Computed values

r2SCAN gives YSeF (P63/mmc) (on the lattice of YSF) a direction-averaged hole mass m$_{h}$ (harmonic mean) of 0.465 m_e.
GLLB-SC gives monoclinic Cd$_{3}$Pb$_{2}$Se$_{3}$TeS (No. 8) a direction-averaged hole mass m$_{h}$ (harmonic mean) of 0.683 m_e.
PBEsol gives cubic YGa$_{3}$ (No. 221) (-3% biaxial strain parallel to (001)) a mean atomic volume of 17.8 Å³ per atom.
optB86b-vdW predicts that cubic FeCr$_{2}$S$_{4}$ (No. 227) (remark: not the ground state) has a net magnetization of 1.31 μ_B/atom. Measurements on it find a saturation moment per atom of 0.2686 μB (normal spinel, single crystal, 4.2 K, SQUID magnetometry).
LDA predicts that monoclinic ZnWS$_{4}$ (No. 15) (remark: doubtful: it includes the strain energy of another functional's geometry) has an E$_{f}$ of -0.53 eV atom⁻¹.
rSCAN gives rhombohedral NaHg (No. 166) (remark: doubtful: it includes the strain energy of another functional's geometry) an E$_{f}$ of -0.18 eV atom⁻¹. As measured, NaHg (phase not stated) has a formation enthalpy of -11.3 kcal/mol (298 K).
PBEsol gives tetragonal Cs$_{3}$Na$_{2}$Cl$_{3}$IBr (No. 119) a calculated band gap of 3.25 eV.
OFR2 gives V5Ta3 (P4/mmm) a mean atomic volume of 14.9 Å³ per atom.